First-principles data

α-ClNZr (Pmmn) | rev-vdW-DF2 | formation energy from the elements -1.97 eV per atom
GeP3Pt4Sr4 (P-6m2) | DFT-r2SCAN | formation energy from the elements -1.16 eV per atom
AuSbTe3 (R3m) | optB86b-vdW | formation energy from the elements -0.05 eV per atom
BeCoNiSi2 (P3m1) | DFT-r2SCAN | formation energy from the elements -0.46 eV per atom
InCl (Cmcm) | HSE06+D3 | formation energy from the elements -0.89 eV per atom; vs experiment: InCl (P213): formation enthalpy -186.2 kJ/mol (298.15 K)
CuNb11Ti4 (P-43m) | DFT-r2SCAN | formation energy from the elements 0.04 eV per atom
AgBaBi3 (I4mm) | DFT-r2SCAN | formation energy from the elements -0.38 eV per atom
Cs2Te5Zn2 (C2/m) | r2SCAN+rVV10 | formation energy from the elements -0.76 eV per atom
LiLuSi (P-62m) | DFT-r2SCAN | formation energy from the elements -0.63 eV per atom
PSTm (Pnma) | DFT-r2SCAN | formation energy from the elements -1.79 eV per atom
Se3Zr2 (R3m) | r2SCAN+D4 | formation energy from the elements -1.49 eV per atom
Nb9Pd (Cmmm) | r2SCAN+rVV10 | formation energy from the elements -0.07 eV per atom
BeCa2N2 (I4/mmm) | DFT-HSE06 | formation energy from the elements -0.97 eV per atom
PtBe4C (P4/mmm) | r2SCAN+rVV10 | formation energy from the elements -0.32 eV per atom
Hg2Na (P6/mmm) | DFT-r2SCAN | formation energy from the elements -0.27 eV per atom; vs experiment: formation enthalpy -75 kJ/mol (at room temperature)
FeMn2P2 (P-4m2) | DFT-r2SCAN | formation energy from the elements -0.46 eV per atom
AlB2O6Rh (R-3) | DFT-r2SCAN | formation energy from the elements -2.35 eV per atom
hexagonal ErGaO3 | DFT-r2SCAN | formation energy from the elements -3.05 eV per atom
CsVO3 (Pbcm) | DFT-r2SCAN | formation energy from the elements -2.56 eV per atom
CsF3Pb (R3m) | r2SCAN+rVV10 | formation energy from the elements -2.73 eV per atom
Cs3O3Sb (P2_13) | DFT-r2SCAN | formation energy from the elements -1.65 eV per atom
As2SZr3 (R-3m) | DFT-r2SCAN | formation energy from the elements -1.44 eV per atom
TlInSe2 (P63/mmc) | DFT-r2SCAN | formation energy from the elements -0.65 eV per atom
Rb2KNaTe4 (P-6m2) | DFT-PBE | formation energy from the elements -0.79 eV per atom